When As₂CdCuLa in P3m1 is calculated with PET-OMAD-S (machine-learned potential), the cell volume per atom is 22 Å³/atom. When Pt₄Sb₄Zr₃ in I4̄2m is calculated with r²SCAN+D3(BJ), the calculated E_g^dir is 1.621 eV. We ran PET-OMAD-S (machine-learned potential) on potassium hexabromoplatinate(IV) in P4/mnc and found that its cell volume per atom is 30 Å³/atom. In experiments on K2PtBr6 (Fm-3m), the volume is 30.80 Å³/atom (diffraction). When SrPdFeSb2 in F222 is calculated with PET-OMat-S (machine-learned potential), the θ_D from elastic constants is 213.1 K. We ran DFT-PBEsol on MgAu5Hg2 in I4/mmm (remark: doubtful) and found that its unit-cell parameter c is 16.49 angstrom. We ran rev-vdW-DF2 on arsenic monosulfide in C2/c (P = 3 GPa) (remark: doubtful) and found that its electron effective mass is 0.48 m_0. We ran MACE-MPA-0 (machine-learned potential) on ordered MgSnP₀.₅As₁.₅ in Amm2 and found that its polycrystalline shear modulus in the Voigt-Reuss-Hill approximation is 13.07 GPa, its Hill Young's modulus E_H is 35.83 GPa, its largest normal-mode wavenumber at the simulation cell's Brillouin-zone center is 446.2 cm^-1, its energy relative to the ordered C2 structure is 48.02 meV atom⁻¹, its Hill-averaged Poisson ratio is 0.370 and its polycrystalline P-wave velocity is 3.957 km/s. We ran DFT-r2SCAN on B2 WMo in Pm-3m (+2% biaxial strain in the (001) plane) and found that its calculated density is 14.30 g/cm^3, its mean nearest-neighbor separation is 2.764 angstrom, its shortest W–neighbor distance in the first coordination shell is 2.764 angstrom, its maximum distance from W to its first-shell neighbors is 2.764 angstrom and its out-of-plane strain normal to (001) is -1.297 %. When In₃IrPdTi₃ in P6̄ is calculated with r²SCAN+rVV10, the calculated band gap E_g is 0.0 eV. We ran DFT-r2SCAN on beta-manganese pyrovanadate in C2/m ((001)-plane biaxial strain: -2.4%) and found that its cell volume per atom is 12 Å³/atom. In experiments on unstrained Mn2V2O7 (C2/m), the volume is 12.85 Å³/atom (diffraction). When CuMg₄PdPt₂ in R3̄m is calculated with SOGGA11, the formation enthalpy is -0.7 eV/atom. We ran DFT (LDA) on BaNi₂Si in P6₃/mmc and found that its calculated band gap E_g is 0.0 eV. We ran HISS on InPt₂U in I4/mmm ((001)-plane biaxial strain: +2%) and found that its calculated band gap E_g is 0.0 eV. When PRh₆Sn₃Sr in P6̄m2 is calculated with DFT-r2SCAN, the formation enthalpy is -0.6 eV/atom. We ran r²SCAN+rVV10 on MnSe₅Ta in P2₁/m (remark: not the ground state) and found that its calculated density is 6.818 g/cm^3, its mean nearest-neighbor separation is 2.513 angstrom, its unit cell dimension a is 9.151 angstrom, its b is 3.542 angstrom, its unit-cell parameter c is 10.48 angstrom and its interaxial angle β in the conventional cell is 115.3 degrees. We ran rVV10 on 1T-platinum disulfide ((101̄0)-plane biaxial strain: +2%) and found that its electron effective mass is 0.28 m_0. When ZrNbSi in P-62m is calculated with SevenNet-l3i5 (machine-learned potential), the C44 is 49.25 GPa, the Hill-averaged Poisson ratio is 0.367, the polycrystalline P-wave velocity is 5.635 km/s, the transverse elastic wave velocity in the polycrystal is 2.583 km/s and the θ_D from elastic constants is 329.6 K. We ran DFT-HSE06 on In₆MoO₁₂ in R3̄ and found that its formation enthalpy is -1.6 eV/atom. When AgGaPd₄ in Cmmm is calculated with DFT-r2SCAN, the cell volume per atom is 15 Å³/atom. When germanium tetrabromide in I4̄2m (P = 6 GPa) is calculated with rVV10, the calculated E_g^dir is 1.781 eV. When C₁₈H₁₆Cl₂N₄Pd in P1̄ is calculated with DD-r²SCANH, the calculated E_g^dir is 5.823 eV. We ran DFT (LDA) on Be5Fe in F-43m (-3% uniaxial strain along [001]) and found that its density of electronic states g(E) within roughly 0.2 eV on either side of the Fermi level is 0.554 states/eV per atom, its spin polarization near the Fermi level is -29.28 %, its maximum local spin moment is 0.927 μB, its spin-orbit-induced magnetic anisotropy energy (positive for an easy axis) is -0.004 meV atom⁻¹, its K_u is -0.089 MJ/m³ and its atomic orbital magnetic moment (most magnetic element) is 0.086 μB. When cubic calcium titanate in Pm3̄m is calculated with r²SCAN+rVV10, the calculated band gap E_g is 2.3 eV. When CaTiO3 (orthorhombic perovskite, Pnma) is measured, the band gap is 3.5 eV. When S₆SnZr₂ in P3̄m1 ((0001)-plane biaxial strain: -2.4%) is calculated with rev-vdW-DF2, the orientationally averaged effective hole mass (harmonic average) is 0.375 m_0, the strain energy per atom is 13.61 meV atom⁻¹ and the mean biaxial stress (tension positive) is -4.081 GPa.